K2CdGeS4 (I-42m) / r2SCAN+rVV10 / net magnetic moment μ: 0.00 Bohr magnetons per atom
TcNb7Li24O32 (Cm, no. 8) / r²SCAN (remark: the magnetic order is undecided) / largest atom-resolved magnetic moment: 0.98 μB / magnetic polarization J: 0.04 T / energy advantage of parallel spin alignment over the best alternative arrangement: 0.0 meV per magnetic atom
RhCs4O5 (I4, no. 79) / r²SCAN (remark: the magnetic order is undecided) / largest atom-resolved magnetic moment: 1.12 μB / magnetic polarization J: 0.15 T / energy advantage of parallel spin alignment over the best alternative arrangement: -3 meV per magnetic atom
HfZrS6 (Pm) / r2SCAN+rVV10 / shear modulus: 27 GPa / elastic modulus: 68 GPa
SnZn2GeN4 (Pmn21, no. 31), Sn-site Sb (Sb_Sn) / a hydrogen-like model (on r2SCAN's band mass) (remark: a hydrogen-like estimate) / EC − ED (HSE06): 0.02 eV / distance of the deepest charge transition level from the closer band edge, calculated with HSE06: 0.02 eV
K3SbS4(411) (I-43m, no. 217) / r²SCAN (remark: may be polar) / surface energy γ: 0.41 J/m^2
Cu2CaSi2(001) (I4/mmm, no. 139), slab: large / the study of adsorption in BEEF-vdW (on RPBE's structures) / σ(E_ads) of COOH from the BEEF-vdW ensemble: 0.24 eV / σ(E_ads) of HCOO from the BEEF-vdW ensemble: 0.35 eV / Bayesian error estimate σ for the difference in COOH and HCOO adsorption energies (BEEF-vdW): 0.19 eV
InI (Cmcm, no. 63) / r2SCAN+rVV10 / net magnetic moment μ: 0.00 Bohr magnetons per atom
GdInO3 (P63/mmc) / r²SCAN / theoretical density: 7.32 g/cm^3 / E_compound − E_competing phases: 20 meV atom⁻¹ / cohesion energy: 5.76 eV per atom
TiP-type HfAs / r²SCAN / cell volume per atom: 19.8 Å3/atom
V24ZnSr11O72 (Pm, no. 6) / r²SCAN / cell volume per atom: 12.4 Å3/atom
Zr4ScN6 (C2/m, no. 12) / r²SCAN / cell volume per atom: 12.8 Å3/atom
CdBiO2Br (I4mm, no. 107) / HSE / computed band gap: 2.64 eV; vs expt.: CdBiO2Br (alloy, I4/mmm): band gap = 2.76 eV (nanostructure, diffuse reflectance)
TbRbTe2(0001) (R-3m, no. 166) / r2SCAN+rVV10 / surface energy γ: 0.50 J/m^2
PtNi4Y (Cmmm, no. 65), neutral Ni-site vacancy (V_Ni) / r²SCAN / M_tot(with vacancy) − M_tot(pristine): -0.44 μB
SnZnRb2Te4 (I-4, no. 82) / HSE / net magnetic moment μ: 0.00 Bohr magnetons per atom